beryllium tungstate (BeWO4) (No. 82), (1 0 0) facet, against: GaAs by r2SCAN+rVV10 → semilocal IP 9.08 eV, electron affinity at the semilocal level 3.91 eV
(0001) BaAuGe surface (No. 194) by DFT (PBE) → surface energy 0.69 J/m2
LiMo2Ni6 (Immm) by DFT (r2SCAN) → mean atomic volume 11.8 Å^3/atom
Al(100) homoepitaxy at 150 K and a deposition rate of 0.1 ML/s by PBE barriers and bonds in kinetic Monte Carlo → log10 of the number of islands per cm² 13.41, relative exposed seed area (1 ML deposited) 18.0 %
As-doped ZnTe (10^17.45 cm⁻³) grown at 530 °C with an anion share of 0.47 by HSE (33% exact exchange) with PBEsol spin-orbit shift → acceptor ionization energy 0.0481 eV
NaLiF2 (No. 166) by DFT (r2SCAN) → mean atomic volume 10.0 Å^3/atom
EuMo6S8 (R-3) by DFT (r2SCAN) → mean atomic volume 18.9 Å^3/atom; vs lab value: volume = 18.62 Å³/atom (112 K, diffraction)
NaScBr3F (No. 65) by r2SCAN+rVV10 → mass per unit volume 3.37 g/cc, formation energy ΔE_cp relative to the most competing phases 40 meV/atom, atomization energy per atom 4.16 eV/atom
tricalcium divanadate (Ca3V2O8) (No. 12) by DFT (r2SCAN) → mean atomic volume 12.9 Å^3/atom
silicon (111) surface strained by +0.5% with hydrogen on two-thirds of its sites and iodine on the rest by VASP (PBE) → surface grafting energy -0.247 eV per site, ionisation energy 4.99 eV, EA 4.45 eV
(0 0 1) Y5AgSn2 surface (No. 63) by DFT (r2SCAN) → surface energy 1.01 J/m2
RbNbO(SO4)2 (No. 62), P_{S} by the study of a defect (r2SCAN, against HSE06's band edges) → E_peak of the acceptor emission 1.88 eV, defect formation energy E_f (E_F at midgap, most favorable chemical potentials) 1.39 eV